First-principles data

At the GGA-PBEsol level, orthorhombic RuB$_{2}$ shows a density of states within about 0.4 eV of the Fermi level of 0.240 states/eV per atom, a Drude plasma energy (mean over directions) of 3.607 eV and a resistivity times mean free path, ρλ (mean over directions) of 19.02 10⁻¹⁶ Ω m². At the B3LYP level, antifluorite Mg$_{2}$Si (+1.6% uniaxial strain along [111]) shows a calculated smallest direct gap of 2.937 eV. When unstrained Mg2Si (fluorite, Fm-3m) is measured, the smallest direct gap is 2.1 eV (Γ15 to Γ1 transition, from optical spectra). According to DFT-LDA, hawleyite (CdS) (+2.25% biaxial strain in the (110) plane, other dimensions held) has an energy relative to the unstrained cell of 10.17 meV/atom and a mean in-plane stress, positive in tension of 3.131 GPa. At the HSE06+D3(BJ) level, GaAl$_{3}$P$_{4}$ [No. 215] shows a calculated band gap of 2.31 eV. According to r²SCAN, rock-salt TaC [Fm-3m] (-0.5% biaxial strain in the (001) plane) has a lowest optical phonon at the zone centre (negative if imaginary) of 537.6 cm⁻¹, a resistivity from phonons at 300 K (in the basal plane) of 17.98 μΩ cm, a resistivity from phonons at 300 K (along c) of 20.14 μΩ cm, an electron-phonon coupling constant λ of 0.942 and an electrons' mean free path at 300 K of 3.842 nm. Experiment gives unstrained TaC (Fm-3m) an electron–phonon coupling constant of 0.62. Experiment gives unstrained TaC (NaCl type, Fm-3m) a resistivity of 30 μΩ cm. Experiment gives unstrained TaC (cubic (A1), Fm-3m) a resistivity of 25 μΩ cm. According to GGA-PBEsol, InBN2 [P-4m2] (-2% biaxial strain in the (001) plane) has an energy relative to the unstrained cell of 9.695 meV/atom and a mean in-plane stress, positive in tension of -7.855 GPa. According to PW91, wurtzite ZnS [No. 186] (+1% uniaxial strain along [0001]) (remark: without LO-TO splitting) has a highest zone-center phonon frequency of 322 cm⁻¹. Experiment gives unstrained ZnS (F-43m) a highest zone-centre phonon of 277 cm⁻¹ (Raman scattering at room temperature). At the r²SCAN level, zinc-blende BP [No. 216] (+3% biaxial strain in the (001) plane) shows a calculated band gap of 0.86 eV. Measurements on unstrained BP (F-43m) find a band gap of 2.0 eV (298 K). According to GGA-PBE, TaW$_{2}$C$_{3}$ [No. 187] has a formation energy of -0.22 eV per atom. At the r²SCAN level, Nb$_{2}$W$_{3}$ [No. 139] shows a volume of 16.6 Å³ per atom. At the GFN1-xTB (tight binding) level, 2H graphite (C) (-0.5% biaxial strain in the (0001) plane) shows a volume of 8.5 Å³ per atom. In the lab, unstrained C (P63/mmc) shows a volume of 8.82 Å³/atom (diffraction). At the HSE level, Al$_{2}$SbP [No. 115] shows a calculated band gap of 1.24 eV.